Calculated properties

| formula | space group | system | functional | remark | net magnetization [Bohr magnetons per atom] | observed |
|---|---|---|---|---|---|---|
| triclinic FeCuBr2I2 | P1, triclinic | - | hybrid DFT (HSE06) | - | 0.0 | - |
| Gd2NiZn3 | Pmm2 | - | DFT-PBEsol | - | 2.4 | - |
| monoclinic MoHfSe3Te | Pm, monoclinic | - | hybrid DFT (HSE06) | - | 0.3 | - |
| monoclinic MnCdSe2 | Cm, monoclinic | +0.8% biaxial strain in the (001) plane | mBJ | - | 0.0 | - |
| HfTa2Fe3 | P4/mmm | - | DFT (LDA) | - | 0.3 | - |
| TaCo2Al | Fm-3m | - | r²SCAN+SOC | - | 0.5 | saturation moment per atom 0.375 μB |
| Pt5PdCo6 | Immm | +2.4% biaxial strain in the (001) plane | DFT-PBEsol | - | 1.1 | - |
| tetragonal NbFeLaBaO6 | I-4, tetragonal | - | DFT-PBEsol | - | 0.4 | - |
| Fe2Ni9As | P4/mmm | - | MGGAC | - | 1.0 | - |
| BaCeCo2O6 | P4/mmm | - | optPBE-vdW | doubtful | 0.2 | - |
| cubic MnCaF6 | Fm-3m, cubic | - | WC+U | - | 0.4 | - |
| tetragonal PbMnSr | P4/nmm, tetragonal | on the lattice of SrMnGe | HISS | - | 1.3 | - |
| Gd3NbO7 | C2221 | - | hybrid DFT (HSE06) | - | 1.9 | - |
| Al7Mn2 | C2/m | - | DFT-PBEsol | - | 0.3 | - |
| Mo3Fe | Pm-3n | on the lattice of V3Fe | DFT (r2SCAN) | doubtful: two programs disagree under PBEsol | 0.6 | - |
| UAu2 | P6/mmm | - | BEEF-vdW | not the ground state | 1.1 | - |